{"compound": "Zr₂Si", "space_group": "I4/mcm", "system": "(321) surface plane", "method": "r²SCAN", "surface energy per unit area [J m-2]": 2.22}
{"compound": "gurimite (V₂Ba₃O₈)", "observed": "band gap = 3.8 eV (powder, diffuse reflectance)", "method": "r²SCANh", "theoretical VBM–CBM gap [eV]": 5.15}
{"compound": "SrB₄O₇", "space_group": "Pmn2₁", "observed": "volume = 8.37 Å³/atom (diffraction)", "method": "HSE06", "atomic volume [Å³ per atom]": 8.4}
{"compound": "SiTe", "space_group": "Pnma", "method": "r²SCAN+D4", "remark": "without scattering by electrons", "r2SCAN phonon thermal conductivity in the a direction at 300 K from Boltzmann transport theory [W/m-K]": 0.78, "b-axis lattice thermal conductivity at 300 K from the Boltzmann transport equation with r2SCAN [W/m-K]": 7.92, "c-axis phonon thermal conductivity κ_ph at T = 300 K (Boltzmann transport equation, r²SCAN meta-GGA) [W/m-K]": 2.06, "direction-averaged phonon thermal conductivity of the isotopically pure crystal at 300 K from the Boltzmann transport equation with r2SCAN [W/m-K]": 3.67, "LTC in the direction of easiest heat flow at 300 K from the phonon Boltzmann equation at the r2SCAN level [W/m-K]": 7.92}
{"compound": "Ag2CdSiS4", "space_group": "Pmn21", "method": "r²SCAN", "r2SCAN phonon thermal conductivity in the a direction at 300 K from Boltzmann transport theory [W/m-K]": 0.85, "b-axis lattice thermal conductivity at 300 K from the Boltzmann transport equation with r2SCAN [W/m-K]": 0.62, "c-axis phonon thermal conductivity κ_ph at T = 300 K (Boltzmann transport equation, r²SCAN meta-GGA) [W/m-K]": 0.80, "phonon mean free path at which the normalized cumulative κ_L reaches 0.5 (BTE with r2SCAN, T = 300 K) [nm]": 31.0, "direction-averaged phonon thermal conductivity of the isotopically pure crystal at 300 K from the Boltzmann transport equation with r2SCAN [W/m-K]": 0.76, "r2SCAN BTE 4ph share of heat-carrying phonon scattering at T = 300 K [%]": 26.6}
{"compound": "Li₂SiS₃", "space_group": "Cmc2₁", "system": "(100) surface plane", "method": "r²SCAN", "surface energy per unit area [J m-2]": 0.28}
{"compound": "GaLiRb₂F₆", "space_group": "R3̄m", "method": "r²SCAN", "E_form [eV atom⁻¹]": -3.10}
{"compound": "CaCu2O2", "space_group": "I41/amd", "method": "r²SCAN", "atomic volume [Å³ per atom]": 13.1}
{"compound": "Ni2AlGe3", "space_group": "C2221", "method": "r²SCAN", "shear modulus of elasticity [GPa]": 83, "E-modulus [GPa]": 206}
{"compound": "SrCu4Si", "space_group": "Cmmm", "method": "r²SCAN", "theoretical VBM–CBM gap [eV]": 0.00}
{"compound": "SnSiC2", "space_group": "Pna21", "method": "r²SCAN+rVV10", "theoretical VBM–CBM gap [eV]": 2.71}
{"compound": "chalcopyrite MgGeP₂", "system": "(110) surface plane", "method": "r²SCAN+rVV10", "surface energy per unit area [J m-2]": 0.94}
{"compound": "Ni₂IO₆", "space_group": "C2", "method": "r²SCAN+U", "shear modulus of elasticity [GPa]": 71, "E-modulus [GPa]": 183}
{"compound": "Ga₂Ir₃Ac", "space_group": "P6/mmm", "method": "r²SCAN", "electrical resistivity due to phonon scattering at 300 K in the direction of highest conductivity, calculated with r²SCAN [μΩ-cm]": 8.70, "r2SCAN electrical resistivity anisotropy ratio (max/min)": 7.65, "phonon-limited resistivity at 77 K from the Ziman formula (r2SCAN) [μΩ-cm]": 4.35, "temperature coefficient of the phonon-limited resistivity at 300 K in r2SCAN [% per K]": 0.345, "r2SCAN Drude scattering time τ at 300 K [fs]": 7.6, "ħω_p (r²SCAN) [eV]": 5.58}
{"compound": "La2Ni2O5", "space_group": "C2/c", "method": "r²SCAN+U", "mass per unit volume [g cm⁻³]": 6.89, "E_hull (compound itself excluded from the hull) [meV per atom]": 92}
{"compound": "Cu2MgSiO5", "space_group": "C2/m", "system": "temperature: 300", "method": "Boltzmann equation in r²SCAN+U", "mean fractional linewidth ⟨Γ/ω⟩ at T = 300 K from the r2SCAN+U phonon Boltzmann equation [%]": 2.36, "proportion of κ_lat due to intermode phonon tunnelling at 300 K (Boltzmann transport, r²SCAN+U) [%]": 7.05}
{"compound": "Ti₈Li₅O₁₆", "space_group": "P1", "method": "r²SCAN+rVV10", "mass per unit volume [g cm⁻³]": 4.04, "E_hull (compound itself excluded from the hull) [meV per atom]": 7, "cohesive energy per atom [eV atom⁻¹]": 6.28, "N(E_F) [per eV per atom]": 0.11}
{"compound": "AsTeSe₂", "space_group": "P1", "method": "r²SCAN", "E_form [eV atom⁻¹]": -0.06}
{"compound": "YMoC2", "space_group": "Pnma", "system": "(102) surface", "method": "r²SCAN", "vacuum work function [eV]": 3.26}
{"compound": "SrInAlTe4", "space_group": "P4/nbm", "method": "r²SCAN", "magnetization M [μ_B/atom]": 0.00}
{"compound": "SnMgN₂", "space_group": "Pna2₁", "method": "r²SCAN", "r2SCAN phonon thermal conductivity in the a direction at 300 K from Boltzmann transport theory [W/m-K]": 44.32, "b-axis lattice thermal conductivity at 300 K from the Boltzmann transport equation with r2SCAN [W/m-K]": 42.87, "c-axis phonon thermal conductivity κ_ph at T = 300 K (Boltzmann transport equation, r²SCAN meta-GGA) [W/m-K]": 49.38, "phonon mean free path at which the normalized cumulative κ_L reaches 0.5 (BTE with r2SCAN, T = 300 K) [nm]": 394.7, "direction-averaged phonon thermal conductivity of the isotopically pure crystal at 300 K from the Boltzmann transport equation with r2SCAN [W/m-K]": 50.39, "r2SCAN BTE 4ph share of heat-carrying phonon scattering at T = 300 K [%]": 2.0}
{"compound": "In2MoO6", "space_group": "P42/mnm", "system": "temperature: 300, mass of: Mo, mass: 127.6", "method": "Boltzmann equation in PET-MAD, on a structure that the potential relaxed and DFT didn't, with Mo's mass set to 127.6", "direction-averaged lattice thermal conductivity κ_lat at 300 K from the phonon BTE with a machine learning potential and one element's atomic mass altered [W/m-K]": 8.59, "maximum directional κ_lat at T = 300 K from the phonon BTE with an ML potential and an artificial mass for one element [W/m-K]": 9.06, "lowest directional κ_L at 300 K from the phonon Boltzmann transport equation using a machine-learning interatomic potential, with one element's mass modified [W/m-K]": 7.65, "lattice thermal conductivity anisotropy ratio κ_max/κ_min at 300 K (BTE, machine-learned potential, one element's mass changed)": 1.18, "mean lattice thermal conductivity κ_l at 300 K from Boltzmann transport using an ML potential, with all elements monoisotopic and one assigned a different mass [W/m-K]": 8.65, "average fractional linewidth Γ/ω at T = 300 K from the ML-potential phonon BTE with a fictitious mass for one atomic species [%]": 2.93}
{"compound": "Cu2NiTeO6", "space_group": "Ibca", "method": "r²SCAN+U", "maximum on-site magnetic moment [Bohr magnetons]": 1.69, "μ_0M_s [T]": 0.00, "FM stabilisation energy against the most favourable competing order [meV per magnetic atom]": -9}
{"compound": "TiNbN2", "space_group": "P4/mmm", "method": "r²SCAN", "shear modulus of elasticity [GPa]": 173, "E-modulus [GPa]": 437}